crystal	symmetry	system	experiment	functional	remark	result
inverse perovskite Sc₃InN	-	-	a = 4.45 Å (powder)	PBE	-	lattice constant a 4.470 Å
Al3 As1 Ga1 P1 Sb2	#6	-	-	PW91	doubtful: it includes the strain energy of another functional's geometry	energy of mixing from GaAl3PSb3 and GaAl3PAs3 in the Amm2 structure 20.97 meV/atom
(010) O7 Sc2 Si1 Ti1 surface	#8	d_slab = 4.3 Å	-	LDA	-	electron affinity 2.38 eV
Hf2 Se1 Te3	#156	-	-	PBE	doubtful: it includes the strain energy of another functional's geometry	energy of mixing from HfSe2 and HfTe2 in the P-3m1 structure 2.846 meV/atom
SnGeSeTe	R3m	(11-20) surface, 4.2 Å film	-	PBEsol	-	surface energy 0.27 J/m²
In1 La2 Sr1	#225	-	-	PBE+D3(BJ)+SOC	-	density of states within about 0.4 eV of the Fermi level 1.137 states/eV per atom
L12 AuCu₃	#221	neutral nitrogen at an interstitial site, 32 atoms/cell	-	SCAN	-	density of states within about 0.4 eV of the Fermi level 0.316 states/eV per atom
GaAlO3	Cm	neutral Ga vacancy (6-fold site), 30-atom cell, from the pure elements	-	MACE-MPA-0 (machine-learned potential)	-	formation energy 9.64 eV
Ge1 O4 Si1	#113	antimony substitutional on germanium, site fraction 1/4	-	LDA	doubtful	substitution energy 3.56 eV
(001) Cu2 Ni1 Sn1 surface	#63	d_slab = 8.6 Å	-	PBEsol	doubtful: it includes the strain energy of another functional's geometry	surface energy 1.33 J/m²
Bi1 Mg2 Rb2 Sb1	#99	-	-	PBE	-	lattice constant a 4.964 Å; lattice constant c 8.737 Å
Pt1 W1	#51	-	-	PBE	-	density of states within about 0.2 eV of the Fermi level 0.665 states/eV per atom; mean Fermi velocity 3.899 10⁵ m/s